DFT results

At the GFN1-xTB (tight binding) level, SnSi<sub>5</sub> in P3m1 (remark: without LO-TO splitting) shows a highest-frequency Γ mode without LO–TO splitting of 456 cm^-1.

At the r²SCAN+D3(BJ) level, POBr<sub>3</sub> in Aem2 shows an atomic volume of 29.7 A^3/atom. Experimentally, POBr3 (Pnma) has a volume of 29.13 Å³/atom (diffraction).

At the HSE06+D3 level, C<sub>20</sub>H<sub>14</sub>N<sub>2</sub> in P-1 (at 3 GPa) shows a largest C–ligand distance in the first coordination shell of 1.425 Å and a relative change in volume ΔV/V<sub>0</sub> of -12.96 %.

According to r²SCAN+rVV10, Bi<sub>2</sub>In<sub>2</sub>Se<sub>3</sub>Te<sub>3</sub> in R3m has an atomic volume of 30.2 A^3/atom.